- Al$_{2}$Be$_{2}$CS$_{2}$Se (P$\bar{4}$m2): r2SCAN meta-GGA bulk modulus 105 GPa
- BiGdO$_{7}$Ti$_{2}$ (P2$_{1}$): r2SCAN+U (remark: the magnetic order is undecided) largest atomic moment 6.87 μB, magnetisation 0.30 T, lead of parallel spins over the best other order 0.0 meV per magnetic atom
- inverse spinel Al$_{2}$NiO$_{4}$ (Imma), temperature: 300, mass of: Al, mass: 69.7: Boltzmann equation in r2SCAN+U, with Al's mass set to 69.7 (remark: without scattering by spins) lattice thermal conductivity along b at 300 K by the Boltzmann equation in r2SCAN+U, with one element's mass changed 36.63 W/(m K), lattice thermal conductivity along c at 300 K by the Boltzmann equation in r2SCAN+U, with one element's mass changed 38.56 W/(m K)
- MnPtO4 (P2/c): r2SCAN+U bulk modulus 237 GPa
- HfN$_{5}$TaTi$_{3}$ (Cm): r2SCAN meta-GGA net magnetic moment 0.00 μB per atom
- O$_{4}$TiZr (Pc): r2SCAN+rVV10 volume 10.9 Å³ per atom
- Lu2SnC (R-3m): r2SCAN meta-GGA volume 20.5 Å³ per atom
- GeK$_{2}$Pt$_{2}$ (C222$_{1}$): r2SCAN meta-GGA phonon-limited resistivity at 300 K along the best direction 29.75 μΩ cm
- AgGaMg$_{2}$S$_{4}$ (I$\bar{4}$2m), (102) face: r2SCAN meta-GGA surface energy 0.60 J/m²
- Ge$_{2}$Ir$_{2}$Sr (I4/mmm): r2SCAN+rVV10 bulk modulus 113 GPa
- Se$_{7}$Ti (P2$_{1}$/m), (20$\bar{3}$) face: r2SCAN+D4 surface energy 0.15 J/m²
- Lu$_{6}$N$_{9}$NaSn$_{2}$ (P$\bar{3}$1m), (2$\bar{1}$$\bar{1}$2) face: r2SCAN+rVV10 ionization potential 3.78 eV
- AlHO$_{2}$ (R3m): r2SCAN meta-GGA (remark: without LO-TO splitting) highest zone-center phonon frequency 2538 cm⁻¹ [observed: AlHO2 (boehmite, orthorhombic, Cmc21): highest zone-centre phonon = 3290 cm⁻¹ (powder, 300 K, FTIR)]
- Cd$_{7}$Te$_{8}$Zn (F$\bar{4}$3m): r2SCAN+rVV10 volume 33.7 Å³ per atom
- FePd$_{6}$ (C2/m): r2SCAN+DMFT at 600 K with a fixed double counting, paramagnetic, with an assumed rate for phonons (remark: with mostly assumed scattering) resistivity at 600 K by DMFT 61 μΩ cm, paramagnet's Seebeck coefficient at 600 K by DMFT 17 μV/K
- CoFe$_{3}$Pa$_{2}$ (Pmna): r2SCAN meta-GGA width of the hyperbolic range of photon energy 0.00 eV, chroma C* 1, lightness L* 82, redness a* 1, yellowness b* 0.0, least plasma energy over polarisations 1.86 eV